Simulation summary

formula & space group & system & experiment & functional & remark & highest Γ-point phonon frequency [cm⁻¹] \\
\hline
intermetallic Er2PdAg & P4/mmm & - & - & HSE06 & doubtful; without LO-TO splitting & 129 \\
Li$_2$S$_2$Sr & P-3m1 & - & - & rev-vdW-DF2 & without LO-TO splitting & 388 \\
LiRu2Si & Fm-3m & on the lattice of LiCo2Si & - & r2SCAN & without LO-TO splitting & 644 \\
AlBaGa$_2$Zn & I-4m2 & - & - & SevenNet-0 (machine-learned potential) & without LO-TO splitting & 180 \\
Mo$_4$TaW & Cmmm & -2% (010) biaxial strain & - & PBEsol & without LO-TO splitting & 286 \\
Au$_5$Pd & P4/mmm & - & - & r2SCAN & without LO-TO splitting & 176 \\
O$_8$Sr$_3$TaV & R3m & - & - & SevenNet-0 (machine-learned potential) & without LO-TO splitting & 886 \\
Pb$_3$SnTe$_4$ & C2/m & - & Sn0.25Pb0.75Te (alloy, Fm-3m): highest zone-centre phonon 35.7 cm⁻¹ (film, 300 K, infrared reflectivity) & PBEsol & without LO-TO splitting & 109 \\
BeBiCa$_2$Sb & Cmc2$_1$ & - & - & PET-OMAD-S+D3(BJ) (machine-learned potential) & without LO-TO splitting & 391 \\
InSe & C2/m & - & InSe (gamma (layered), R3m): highest zone-centre phonon 227 cm⁻¹ (Raman) & MACE-MPA-0+D3(BJ) (machine-learned potential) & without LO-TO splitting & 221 \\
ZrAl3-type Pd3In & I4/mmm & -2% biaxial strain in the (100) plane & - & PET-MAD-S 1.6 (machine-learned potential) & without LO-TO splitting & 209 \\
InSeO3F & P21/m & - & - & SevenNet-l3i5 (machine-learned potential) & without LO-TO splitting & 812 \\
CaGeLi$_2$S$_2$Se$_2$ & Fmm2 & - & - & r2SCAN & without LO-TO splitting & 397 \\
ordered Cs$_{0.2}$Na$_{0.8}$Cl & Immm & - & - & PET-OMat-S (machine-learned potential) & without LO-TO splitting & 217 \\
Ge$_5$La & Immm & +2.25% (100) biaxial strain & - & r2SCAN & without LO-TO splitting & 209 \\
H$_5$KMgNa$_2$ & Immm & - & - & r2SCAN+D4 & without LO-TO splitting & 1449 \\
Ag$_2$PbS$_2$ & P-3m1 & - & - & r2SCAN & without LO-TO splitting & 247 \\
Al$_5$AsN$_2$P$_2$ & Imm2 & using the Ga$_5$N$_2$P$_2$As cell parameters & - & r2SCAN & without LO-TO splitting & 572 \\
B$_2$BaRh$_3$ & P6/mmm & +1% (0001) biaxial strain & - & SevenNet-0 (machine-learned potential) & without LO-TO splitting & 441 \\
AlB$_2$InN$_4$ & I-4 & - & - & r2SCAN & without LO-TO splitting & 849 \\
Na2CdI4 & I-42m & - & - & HSE06 & without LO-TO splitting & 148 \\
perovskite KZnF3 & - & at 5 gigapascals & KZnF3 (Pm-3m): highest zone-centre phonon 408 cm⁻¹ (at room temperature, by infrared reflectivity, on a single crystal) & PBEsol & without LO-TO splitting & 474 \\
ordered Cd$_{0.2}$Zn$_{0.8}$O & R3m & - & - & PBEsol & without LO-TO splitting & 568 \\
ZrAl2 & P6/mmm & - & - & HSE06 & without LO-TO splitting & 415 \\
AgCu2AsTe4 & Pmn21 & - & - & MACE-MPA-0 (machine-learned potential) & without LO-TO splitting & 179 \\
S$_6$SnTiZr & P3m1 & - & - & rVV10 & without LO-TO splitting & 349 \\
Heusler ZrAu2In & Fm-3m & - & - & HISS & without LO-TO splitting & 146 \\
Ge$_2$MoSn & Pmc2$_1$ & - & - & r2SCAN & without LO-TO splitting & 273 \\
Cd$_4$KSb$_3$ & P4/mmm & - & - & PBEsol & without LO-TO splitting & 146 \\
As$_3$BeCdSbSn$_2$ & Cm & (001)-plane biaxial strain: -3.6%, cell clamped out of plane & - & PBEsol & without LO-TO splitting & 554 \\
NiAs-type MgTe & P63/mmc & +1.5% biaxial strain in the (0001) plane & - & r2SCAN & without LO-TO splitting & 305 \\
InMn & P6/mmm & +2% uniaxial deformation along [11-20], cell otherwise fixed & - & SevenNet-0 (machine-learned potential) & without LO-TO splitting & 235 \\